Simulation summary

Within HSE06@PBE, LaOI (P4/nmm, #129) is found to have a theoretical direct band gap of 5.167 eV. In the lab, it shows an optical gap of 4.82 eV (powder, diffuse reflectance edge). A free-standing 2D crystal of Sb₂SeTe₂ (R3m, #160) (3-layer stack) was studied in r²SCAN+D3(BJ), where its average nearest-neighbor distance equals 2.950 Å, its out-of-plane distance between the outermost atoms equals 27.39 Å and its average spacing between adjacent layers equals 10.08 Å. CsCoCl₃ (P6₃/mmc, #194) was studied in GGA-PBE, where its average volume per atom equals 28.2 Å3/atom. In experiments on it, the volume is 27.09 Å³/atom (diffraction). Within SevenNet-l3i5 (machine-learned potential), a neutral O vacancy (V(O)) (next to 2 Hf and 1 Zr) in ordered Hf₀.₅Zr₀.₅O₂ (Cmmm, #65) (24-atom supercell, referenced to the pure elements) is found to have a formation energy E_f of 6.90 eV. Cl substituting for Se in YSe (I4/mmm) (under -2.4% of biaxial strain in the (001) plane, 1 in 16) was studied in r²SCAN, where its density of states within about 0.4 eV of the Fermi energy equals 0.471 states/eV per atom. Fe3Al (Fm-3m) was studied in GGA-PBEsol (remark: doubtful: the average over energy may be far from the value at the Fermi level itself, and can even change the other way), where its density of states within about 0.4 eV of the Fermi energy equals 1.044 states/eV per atom and its spin polarisation in the vicinity of the Fermi level equals -20.39 %. HfZr₄TiN₆ (Cm, #8) was studied in GGA-PBEsol, where its density of states within about 0.4 eV of the Fermi energy equals 0.293 states/eV per atom. Within vdW-DF-cx, N substituting for S (N(S)) (site 2 of 2) in MoSeS (P3̄m1, #164) (sublattice concentration 1/12) (remark: doubtful) is found to have a total magnetization of the cell of 0.137 μ_B and a highest spin moment of any atom of 0.035 μ_B. A neutral Cu vacancy (V(Cu)) (site 2 of 4) in AuCu₂I₃ (P3m1, #156) (36-atom supercell, referenced to the pure elements) was studied in GGA-PBEsol, where its formation energy E_f equals -0.22 eV. A neutral Cu vacancy (V(Cu)) (site 2 of 2) in HgBa₂Ca₂Cu₃O₈ (P4/mmm, #123) (32-atom supercell, referenced to the pure elements) was studied in MACE-MPA-0 (machine-learned potential), where its formation energy E_f equals 1.19 eV. Within SevenNet-0 (machine-learned potential), Fe₂SeO₆ (P4₂/mnm, #136) (remark: not the ground state) is found to have a second-order elastic constant C44 of 80.67 GPa, a highest Γ-point phonon frequency of the simulation cell of 744.6 cm-1, a Voigt-Reuss-Hill Poisson ratio ν_VRH of 0.273, a longitudinal acoustic velocity (polycrystalline average) of 7.404 km s⁻¹, a polycrystalline transverse sound velocity of 4.135 km s⁻¹ and a Debye temperature from elastic wave velocities of 629.0 K. Within HSE06@PBE, a neutral Se vacancy (V(Se)) (site 2 of 6) in a sheet of Bi₃SbSe₆ (20-atom supercell) (remark: doubtful) is found to have a VBM depth below vacuum of 5.10 eV. Within GGA-PBE, Cl substituting for O (Cl(O)) (site 2 of 4) in ordered Ba₀.₅Sr₀.₅RuO₃ (Amm2, #38) (sublattice concentration 1/18) is found to have an energy of substitution of 2.25 eV. Within HSE06+D3(BJ), a zinc-blende HgSe(110) slab (film thickness 6.6 Å) is found to have a VBM depth below vacuum of 5.87 eV. In the lab, HgSe (F-43m) shows an ionisation energy of 5.8 eV (photoelectric threshold). Within r²SCAN, TiW₃ (C2/m, #12) is found to have an a-axis length of 9.532 Å, a b lattice parameter of 4.468 Å, a c-axis length of 6.346 Å, a calculated density of 15.63 g/cm³, an average nearest-neighbor distance of 2.714 Å and a β (conventional cell) of 109.5 °. Within DFT-LDA, a neutral Ta vacancy in TaMoS2Se2 (P3m1) (24-atom cell) (remark: doubtful) is found to have a density of states within about 0.4 eV of the Fermi energy of 0.245 states/eV per atom. A free-standing 2D crystal of VSnS₄ (C2/m, #12) (2-layer stack) was studied in DFT-LDA, where its vacuum work function equals 6.16 eV. B₂CTe (R3m, #160) was studied in rVV10, where its a-axis length equals 3.115 Å, its c-axis length equals 18.68 Å, its calculated density equals 5.118 g/cm³, its average nearest-neighbor distance equals 1.804 Å and its average spacing between adjacent layers equals 6.225 Å. Within PBE+D3(BJ), a free-standing 2D crystal of SnPtS₂Se₂ (P2/m, #10) (2-layer stack) is found to have a cleaving energy of 0.44 J/m². A thin (010)-oriented layer of CaF₂ (slab thickness of about 7 Å) was studied in HSEsol, where its CBM depth below vacuum equals 1.06 eV. A neutral Sn-on-Li antisite (Sn(Li)) in LiPd₂Sn (Fm3̄m, #225) (32-atom supercell, referenced to the pure elements) was studied in PET-MAD-S 1.6 (machine-learned potential), where its formation energy E_f equals 1.56 eV. Within GGA-PBEsol, ordered K₂Zn₁.₅Cd₀.₅O₃ (P1, #1) is found to have an average volume per atom of 15.6 Å3/atom. a W₂MoSi₆(100) slab (C2/m, #12) (film thickness 17.8 Å) was studied in optB86b-vdW, where its vacuum work function equals 4.91 eV. Within r²SCAN, Nb₃V₃As₂ (R32, #155) is found to have an average volume per atom of 15.0 Å3/atom. Within GGA-PBEsol, a neutral As vacancy (V(As)) (next to 1 Al and 3 Ga) in CuPt-ordered Ga₀.₅Al₀.₅As (R3m, #160) (28-atom supercell, referenced to the pure elements) is found to have a formation energy E_f of 3.45 eV. Within r²SCAN, Al substituting for In (next to 8 In, 2 Sr and 2 Zr) in SrZrIn6 (P4/mmm) (8.33% Al) is found to have an a-axis length of 4.603 Å, a c-axis length of 9.216 Å, an average distance from the dopant site to its 12 nearest neighbors of 3.226 Å and a relative change in volume per atom of -2.127 %. Within GGA-PBEsol, a neutral S-on-Sn antisite in a sheet of SnS2 (36-atom cell) is found to have a CBM depth below vacuum of 5.28 eV. Within GGA-PBEsol, VCoSi (F4̄3m, #216) is found to have a hole eff. mass (directional harmonic avg.) of 0.689 mₑ. Within r²SCAN, Ge substituting for P in a sheet of P (1 in 32) is found to have a theoretical largest gap near EF of 0.859 eV and a theoretical energy of the lowest unoccupied state relative to the highest occupied state of 0.848 eV. Within PET-OMat-S (machine-learned potential), an InGa₂Sb₂As(112̄0) slab (P3m1, #156) (film thickness 6.5 Å) is found to have a surface formation energy of 0.38 J/m². Within r²SCAN, Mo₉B₅P (Cmmm, #65) (closely spaced impurity pair) is found to have a density of states within about 0.4 eV of the Fermi energy of 0.538 states/eV per atom and a defect pairing energy (negative when pairing is favourable) of -0.022 eV. Within DFT-LDA, a HgZn₂Te₃(112̄0) slab (P3m1, #156) (film thickness 4.4 Å) (remark: doubtful: it includes the strain energy of another functional's geometry) is found to have a surface formation energy of 0.28 J/m².